DFT results

When SrAuO2 in R-3m, No. 166 is calculated with SevenNet-0 (machine-learned potential), the average volume per atom is 20.5 Å³ per atom.

We ran LDA+U on Cu3VSe3Te in R3m and found that its θD from the mean sound velocity is 230.2 K.

When Pb3HgSTe3 in Amm2, No. 38 is calculated with PET-OMAD-S (machine-learned potential), the average volume per atom is 31.8 Å³ per atom.

We ran DFT-r2SCAN on chalcopyrite CuGaTe2 (uniaxial [110] strain of -1.5%) and found that its strain-induced change in total energy is 1.507 meV per atom and its uniaxial stress (tension positive) is -1.183 GPa.

When CGeSi8 in R3m, No. 160 is calculated with DFT-r2SCAN, the ρ is 2.787 g/cm3, the average nearest-neighbor distance is 2.226 Å, the length of lattice vector a is 3.729 Å, the unit-cell edge length c is 45.92 Å and the average of the 4 shortest interatomic distances from the C site is 2.147 Å.

When C15 ZrNi2 is calculated with vdW-DF-cx, the density of states within about 0.2 eV of the Fermi energy is 1.043 states/eV per atom.

When ZnTiGa2 in P4/mmm, No. 123 is calculated with DFT (LDA) (remark: without LO-TO splitting), the ω_max(Γ) is 292 cm⁻¹.

We ran DFT-PBEsol on SrMo2O4 in I41/amd, No. 141 and found that its ΔHf is -1.89 eV per atom.

We ran DFT-r2SCAN on Heusler MnCo2Si in Fm-3m (+1% biaxial strain in the (001) plane) and found that its magnetic moment is 1.25 μB/atom. As measured, unstrained MnCo2Si (Fm-3m) has a saturation moment per atom of 1.27 μB.

We ran DFT-PBEsol on In3GaTeSe3 in Pm (remark: doubtful: it relaxed to a cell whose proportions differ from the given one's by over 8%) and found that its mean high-frequency relative permittivity is 16.41 and its polarization-averaged long-wavelength refractive index is 4.050.

We ran MS-B86bl on GeSi9 in Imm2 and found that its hole effective mass (harmonic mean over directions) is 0.238 m_0.

When ordered Ga0.75Al0.25P0.25As0.75 in Pmm2, No. 25 (ε_biax = +1.5% in the (001) plane) is calculated with DFT-PBEsol (remark: doubtful), the ε(0) is 14.3.

When HfSiC2 in P63mc, No. 186 is calculated with DFT-PBEsol, the average volume per atom is 13.1 Å³ per atom.

When antiperovskite Ti3AlC is calculated with DFT-PBEsol, the isotropic Poisson ratio (VRH) is 0.228, the polycrystalline longitudinal sound velocity is 8.475 km s⁻¹, the vt (polycrystal) is 5.028 km s⁻¹ and the θD from the mean sound velocity is 684.5 K. Experiment gives Ti3AlC (Pm-3m) a Poisson's ratio of 0.25 (powder).

When TiHfGe in P4/nmm, No. 129 is calculated with PET-OMat-S (machine-learned potential) (remark: without LO-TO splitting), the ω_max(Γ) is 246 cm⁻¹.

We ran DFT-r2SCAN on ScZrZn2 in Amm2, No. 38 and found that its ΔHf is -0.30 eV per atom.

When Rb2MgThSe4 in P2/m, No. 10 is calculated with r2SCAN+D3(BJ)+SOC, the average volume per atom is 30.2 Å³ per atom.

When InHgBi2P2 in Pm, No. 6 is calculated with DFT-r2SCAN, the ΔHf is 0.12 eV per atom.

We ran DFT-r2SCAN on wolframite-type GaTaO4 in P2/c (remark: doubtful) and found that its hole effective mass (harmonic mean over directions) is 2.115 m_0.

When NbAlCo4 in F-43m, No. 216 is calculated with DFT-HSE06 (remark: doubtful), the average volume per atom is 13.4 Å³ per atom.

We ran DFT-HSE06 on Pt2CuIn in Pmmm, No. 47 and found that its density of states within about 0.2 eV of the Fermi energy is 0.206 states/eV per atom and its mean carrier speed at the Fermi energy is 11.21 10⁵ m/s.

We ran OFR2 on ordered Nb0.5Ta0.5WSi in Fmm2, No. 42 (keeping the HfTaW2Si2 lattice) and found that its density of states within about 0.2 eV of the Fermi energy is 0.760 states/eV per atom.

We ran DFT-r2SCAN on ordered Mg0.5Cd0.5Sc4Zr in I4/mmm, No. 139 (ε_biax = +1.6% in the (110) plane) and found that its strain perpendicular to the (110) plane is -0.913 %.

When Cd2ZnSeSTe in C2, No. 5 is calculated with WC, the me* is 0.06 m_0.

When HfMo in Cmm2, No. 35 is calculated with DFT-r2SCAN, the ρ is 12.35 g/cm3, the average nearest-neighbor distance is 2.696 Å, the length of lattice vector a is 3.285 Å, the cell parameter along the b axis is 4.914 Å, the unit-cell edge length c is 13.72 Å and the average distance from the Hf site to the atoms in its nearest-neighbour shell is 3.101 Å.

When K2MgTe2 in Ibam, No. 72 is calculated with PET-OMAD-S+D3(BJ) (machine-learned potential), the ΔHf is -1.02 eV per atom.

We ran PBEsol+SOC on SrYAu2Ga2 in P-3m1, No. 164 and found that its density of states within about 0.2 eV of the Fermi energy is 0.510 states/eV per atom.

When ordered Sr0.5Ca0.5Se3 in P-4, No. 81 is calculated with DFT-PBEsol, the average volume per atom is 23.6 Å³ per atom.

We ran HISS on Ti6Zn2C in P4/mmm, No. 123 and found that its theoretical band gap Eg is 0.00 eV.

When MnFe2Al3 in P4/mmm is calculated with DFT-PBEsol, the vt (polycrystal) is 4.151 km s⁻¹ and the θD from the mean sound velocity is 602.6 K.

When Cu2NiPt in P4/mmm, No. 123 is calculated with DFT-HSE06 (remark: doubtful: the average over energy may be far from the value at the Fermi level itself, and can even change the other way), the density of states within about 0.2 eV of the Fermi energy is 0.390 states/eV per atom.

When BaPtBiO6 in P312, No. 149 (uniaxial [11-20] strain of -1%) is calculated with DFT-PBEsol, the average volume per atom is 16.2 Å³ per atom.